Q: What does r²SCAN give for AuBe5-type LuCu₅?
A: The magnetization M is 0.00 μ_B/atom.

Task: estimate the r2SCAN+U result for Cs3Mo2Br9 (space group P-3m1).
Answer: E_form -1.41 eV atom⁻¹

Q: What does HSE give for orthorhombic antiperovskite Ba₃SiO?
A: The theoretical Eg (direct) is 0.66 eV.

Task: estimate the HSE result for orthorhombic-II HfO₂.
Answer: theoretical band-gap energy 4.98 eV
In experiments on HfO2 (monoclinic, P21/c), the band gap is 5.7 eV.

Q: What does r²SCAN give for MnGeO₃ ilmenite?
A: The magnetization M is 0.00 μ_B/atom.

Task: estimate the GGA-PBE result for CsCl-type CsI (space group Pm-3m).
Answer: mass density 4.25 g/cm3, energy above the convex hull of competing phases 32 meV atom⁻¹ and E_coh 2.55 eV atom⁻¹
As measured, CsI (Pm-3m) has a density of 4.51 g/cm³ (298 K, unactivated) and a cohesive energy of 124.7 kcal/mol.

Q: What does r²SCAN give for Be9 Ni1 (space group R3m)?
A: The atomic volume is 8.3 Å³ per atom.

Q: What does r2SCAN+U fit to orders, Monte Carlo give for Mn1 O3 Tc1 (space group R3c) (transition: Néel)?
A: The T_N from exchange constants fitted to spin-configuration energies is 442 K.

Task: estimate the r²SCAN result for Pt1 S1 Si1 (space group Pbca).
Answer: atomic volume 16.6 Å³ per atom

Task: estimate the r2SCAN+U result for Ag1 Nb1 O3 (space group R-3).
Answer: theoretical band-gap energy 2.71 eV
When Ag1 Nb1 O3 (phase not stated) is measured, the band gap is 2.86 eV.

Task: estimate the r²SCAN result for Br5 K1 Li4 (space group I-4).
Answer: E_form -1.75 eV atom⁻¹

Task: estimate the GGA-PBE result for Ir4 Os4 Rh1 (space group I4/mmm).
Answer: E_form 0.01 eV atom⁻¹

Task: estimate the r²SCAN result for Br1 Eu1 N1 Sr1 (space group P2/m) (remark: the magnetic order is undecided).
Answer: largest local moment 6.68 Bohr magnetons, magnetic polarization J 0.86 T, abs(P(EF)) 100 % and energetic preference for ferromagnetism over the lowest-lying alternative ordering 3 meV per magnetic atom

Task: estimate the r2SCAN+rVV10 result for Tl3SbS3 (space group R3m).
Answer: mass density 7.06 g/cm3, energy above the convex hull of competing phases 55 meV atom⁻¹ and E_coh 3.10 eV atom⁻¹

Q: What does r2SCAN+rVV10 give for Sn2(BF4)F3 (space group Ccc2)?
A: The theoretical Eg (direct) is 3.70 eV.

Task: estimate the r2SCAN+rVV10 result for Cr1 S3 Y1 (space group Pnma).
Answer: mass density 4.18 g/cm3 and E_coh 5.20 eV atom⁻¹

Task: estimate the GGA-PBE result for Bi2 K2 Sn1 (space group Ibam).
Answer: mass density 4.63 g/cm3, energy above the convex hull of competing phases 43 meV atom⁻¹ and E_coh 2.27 eV atom⁻¹

Q: What does r2SCAN+rVV10 give for Ba3 O5 Tl4 (space group R-3m)?
A: The atomic volume is 21.8 Å³ per atom.

Task: estimate the r²SCAN result for Bi1 Cd1 F6 (space group R-3).
Answer: atomic volume 17.6 Å³ per atom

Task: estimate the r²SCAN result for Cu1 Li1 Se4 Y2 (space group R-3m).
Answer: magnetization M 0.00 μ_B/atom

Q: What does r2SCAN+U give for low-temperature 4H-SrMnO₃?
A: The mass density is 5.42 g/cm3 and the energy above the convex hull of competing phases is -42 meV atom⁻¹.

Q: What does r²SCAN give for Cr1 O4 W1 (space group C2/m)?
A: The magnetization M is 0.00 μ_B/atom.

Q: What does r2SCAN+rVV10 give for Cu1 La2 S5 Sb1 (space group Ima2)?
A: The mass density is 4.88 g/cm3, the energy above the convex hull of competing phases is 139 meV atom⁻¹ and the E_coh is 4.85 eV atom⁻¹.

Task: estimate the GGA-PBE result for Fe3 N1 Ti1 (space group P4/mmm).
Answer: largest local moment 2.57 Bohr magnetons, magnetic polarization J 1.44 T, abs(P(EF)) 32 % and energetic preference for ferromagnetism over the lowest-lying alternative ordering 67 meV per magnetic atom

Q: What does r2SCAN+U+rVV10 give for Ge3 Mn1 O7 (space group R-3)?
A: The largest local moment is 4.20 Bohr magnetons, the magnetic polarization J is 0.00 T and the energetic preference for ferromagnetism over the lowest-lying alternative ordering is -2 meV per magnetic atom.

Q: What does LDA give for Nb1 Ni1 Te6 Zr2 (space group P6₃22)?
A: The E_form is -0.65 eV atom⁻¹.

Q: What does r2SCAN+U give for Cs1 Fe1 O2 (space group Pnma)?
A: The largest local moment is 3.66 Bohr magnetons, the magnetic polarization J is 0.00 T and the energetic preference for ferromagnetism over the lowest-lying alternative ordering is -357.1 meV per magnetic atom.
Measurements on Cs1 Fe1 O2 (Pbca) find an ordered moment of 3.9 μB (for Fe, neutron powder diffraction).

Task: estimate the r2SCAN+U result for Fe2 Ni1 O4 (space group P-1).
Answer: atomic volume 10.4 Å³ per atom

Task: estimate the r2SCAN+rVV10 result for RbCo2TeO6 (space group Ama2).
Answer: largest local moment 2.55 Bohr magnetons, magnetic polarization J 0.00 T and energetic preference for ferromagnetism over the lowest-lying alternative ordering -1 meV per magnetic atom

Q: What does r²SCAN give for Mg5 Ni2 O8 (space group Immm)?
A: The magnetization M is 0.00 μ_B/atom.

Task: estimate the r2SCAN+U+rVV10 result for BiMnF8 (space group C2).
Answer: theoretical band-gap energy 1.01 eV

Q: What does r²SCAN give for GdRhIn2 (space group Cmcm)?
A: The largest local moment is 7.10 Bohr magnetons, the magnetic polarization J is 0.99 T, the abs(P(EF)) is 16 % and the energetic preference for ferromagnetism over the lowest-lying alternative ordering is 15 meV per magnetic atom.